| Compound | Space group | expt. | Functional | Remark | Result |
|---|---|---|---|---|---|
| cattierite (cobalt disulfide) | - | ordered moment 0.85 μB (for Co, neutron diffraction) | HSE06+D3 | - | spin moment of Co 1.03 μB |
| inverse spinel cobalt gallate | Imma | - | revTPSS | - | spin moment of Co 2.48 μB |
| Co3S4 | Fd-3m | - | DFT-PBE | - | spin moment of Co 0.28 μB |
| dicobalt boride | I4/mcm | ordered moment 0.8 μB (tetragonal CuAl2-type, for Co) | DFT (r2SCAN) | - | spin moment of Co 1.44 μB |
| olivine cobalt orthosilicate | - | ordered moment 3.86 μB (olivine, single crystal, for Co, 2.5 K, Co1 site (0,0,0), total moment, single-crystal neutron diffraction) | BLYP | - | spin moment of Co 2.46 μB |
| Co$_2$FeGa | Fm$\bar{3}$m | - | optB86b-vdW | - | spin moment of Co 1.21 μB; spin moment of Fe 2.76 μB |
| LaCoGe$_3$ | I4mm | - | optB86b-vdW | - | spin moment of Co 0.00 μB |
| alpha-cobalt(II) iodide | - | - | rev-vdW-DF2 | - | spin moment of Co 1.16 μB |
| dicobalt silicide | Pnma | - | DFT-PBE | - | spin moment of Co 0.42 μB |
| MnP-type cobalt monophosphide | - | - | r²SCAN+D4 | - | spin moment of Co 0.31 μB |
| perovskite potassium cobalt fluoride | Pm$\bar{3}$m | ordered moment 3.3 μB (perovskite, for Co) | revPBE | - | spin moment of Co 2.53 μB |
| B20 cobalt monosilicide | - | - | LAK | - | spin moment of Co 0.55 μB |
| shandite Co$_3$Sn$_2$S$_2$ | - | ordered moment 0.28 μB (for Co, roughly, at 8 K, by neutron diffraction, on co-aligned single crystals) | revPBE | - | spin moment of Co 0.37 μB |
| inverse Heusler Fe$_2$CoGa | - | - | DFT (r2SCAN) | - | spin moment of Co 1.55 μB |
| Heusler Co$_2$TiAl | Fm$\bar{3}$m | ordered moment 0.35 μB (for Co) | rev-vdW-DF2 | - | spin moment of Co 0.59 μB |
| trirutile cobalt antimonate | - | ordered moment 3.3 μB (for Co, give or take 0.2, extrapolated to 0 K, by neutron diffraction) | revPBE+D3 | D3 may have made this false | spin moment of Co 2.49 μB |
| Heusler Co$_2$MnGe | - | ordered moment 0.75 μB (for Co, spin moment, neutron scattering), ordered moment 3.25 μB (for Mn, XMCD) | PBE0 | - | spin moment of Co 1.69 μB; spin moment of Mn 3.88 μB |
| Co$_2$FeSi | Fm$\bar{3}$m | ordered moment 1.2 μB (L2_1 full Heusler, for Co, 300 K, XMCD at L2), ordered moment 2.6 μB (L2_1 full Heusler, for Fe, 300 K, XMCD at L2) | DFT-PBE | - | spin moment of Co 1.38 μB; spin moment of Fe 2.79 μB |
| Co$_2$VGa | Fm$\bar{3}$m | - | DFT (r2SCAN) | - | spin moment of Co 1.12 μB; spin moment of V 0.01 μB |
| corundum-type Co$_4$Nb$_2$O$_9$ | - | ordered moment 2.32 μB (trigonal, for Co, neutron diffraction) | r²SCAN+D4 | - | spin moment of Co 2.52 μB |
| CdCl2-type cobalt chloride | R$\bar{3}$m | ordered moment 3.1 μB (rhombohedral, for Co, neutron diffraction) | LAK | - | spin moment of Co 2.65 μB |
| cobalt monoboride | Pnma | - | BLYP | - | spin moment of Co 0.00 μB |
| Heusler Co2FeGe | Fm-3m | ordered moment 2.56 μB (for Fe, 5 K, powder neutron diffraction) | optB86b-vdW | - | spin moment of Co 1.36 μB; spin moment of Fe 2.81 μB |
| spherocobaltite (cobalt carbonate) | - | - | hybrid DFT (HSE06) | - | spin moment of Co 2.66 μB |